1. NbVGa₆ (C2/m): PET-MAD-S 1.6 (machine-learned potential) volume 15.0 Å³ per atom
2. hafnium zirconate (HfZrO₄) (Pmmn), +0.8% (001) biaxial strain: MACE-MPA-0 (machine-learned potential) volume 11.7 Å³ per atom
3. Sr₂MgWS₆ (I4/m): DFT (PBEsol) volume 21.4 Å³ per atom
4. NbZrMo2Si8 (Amm2): DFT (PBEsol) volume 14.6 Å³ per atom
5. TaNbMoP3 (P3m1): DFT (PBEsol) volume 15.0 Å³ per atom
6. Sn3Ge3Si2 (P3m1): PET-MAD-S 1.6 (machine-learned potential) volume 26.6 Å³ per atom
7. iridium monosilicide (IrSi) (Pm3̄m): PET-OMAD-S (machine-learned potential) volume 13.1 Å³ per atom; vs expt.: IrSi (Pnma): volume 13.99 Å³/atom (diffraction)
8. Au3CuSn4 (Pmma), +1% uniaxial strain along [001]: DFT (PBEsol) volume 21.6 Å³ per atom
9. PbSnSeTe (P4/mmm), -2% (001) biaxial strain: revTPSS volume 29.5 Å³ per atom
10. Mg₃S₂Se (P3̄m1), -1% (112̄0) biaxial strain: PET-MAD-S 1.6 (machine-learned potential) volume 18.3 Å³ per atom
11. Hg₄SSe₃ (P3m1): PET-OMAD-S (machine-learned potential) volume 27.9 Å³ per atom
12. titanium orthosilicate (TiSiO₄) (P2): SevenNet-0 (machine-learned potential) volume 16.8 Å³ per atom
13. Cd₂SeTe (P3m1), -3% (0001) biaxial strain: DFT (PBE) volume 31.5 Å³ per atom
14. HfGeO4 (Cmmm), -1% biaxial strain in the (001) plane: LAK volume 10.9 Å³ per atom; vs expt.: unstrained HfGeO4 (I41/a): volume 10.34 Å³/atom (diffraction)
15. lead zirconate titanate 50/50 (Pb₂ZrTiO₆) (I4mm): DFT (PBEsol) volume 13.3 Å³ per atom
16. CdMnSeTe (R3m), uniaxial strain ε = +2% along [0001]: PET-OMat-S+D3(BJ) (machine-learned potential) (remark: not the ground state) volume 29.5 Å³ per atom
17. Ag2In (Pmm2): DFT (PBE) volume 20.2 Å³ per atom
18. SnZnTe2 (Cm): MACE-MPA-0 (machine-learned potential) volume 29.2 Å³ per atom
19. CoCuAl (P3m1): EAM (force field) (remark: doubtful: it relaxed to a cell whose proportions differ from the given one's by over 8%) volume 13.1 Å³ per atom
20. As₄Ga₃AlN₈ (P3m1): PET-OMat-S (machine-learned potential) volume 14.9 Å³ per atom
21. YScGaN₃ (P3m1): DFT (r2SCAN) volume 11.8 Å³ per atom
22. beta-Hg (I4/mmm): optB88-vdW (remark: doubtful: it relaxed to a cell whose proportions differ from the given one's by over 8%) volume 29.1 Å³ per atom; vs expt.: Hg (P21/c): volume 45.13 Å³/atom (diffraction)
23. GeSc₂SeTe₃ (Imm2), uniaxial strain ε = -0.8% along [010]: DFT (PBEsol) volume 26.5 Å³ per atom
24. SrPbTi₂S₆ (P4/mmm), P = 1 GPa: PET-MAD-S 1.6 (machine-learned potential) volume 21.4 Å³ per atom
25. B31 nickel monosilicide: DFT (PBEsol) volume 11.8 Å³ per atom; vs expt.: volume 12.10 Å³/atom (diffraction)
26. GeSnSSe (R3m), -1% biaxial strain in the (0001) plane: DFT (PBEsol) volume 22.5 Å³ per atom
27. Co₂NiSi₆ (I4/mmm), uniaxial strain ε = -2% along [100]: MACE-MPA-0 (machine-learned potential) volume 13.0 Å³ per atom
28. TiSn₃S₈ (R3̄m), uniaxial strain ε = -1% along [11̄00]: SevenNet-l3i5 (machine-learned potential) volume 23.4 Å³ per atom
29. BaCaTi₂O₆ (I4̄2m): PET-MAD-S 1.6 (machine-learned potential) volume 12.0 Å³ per atom
30. FeCd₁₃ (C2/m): DFT (PBEsol) volume 19.9 Å³ per atom
31. hafnium(IV) oxide (HfO₂) (P4₂/nmc), +1.6% (001) biaxial strain: DFT (PBE) volume 11.6 Å³ per atom; vs expt.: unstrained HfO2 (P21/c): volume 11.53 Å³/atom (diffraction)
32. Hf4TiCN4 (R3m), -3% biaxial strain in the (0001) plane: DFT (PBEsol) volume 10.7 Å³ per atom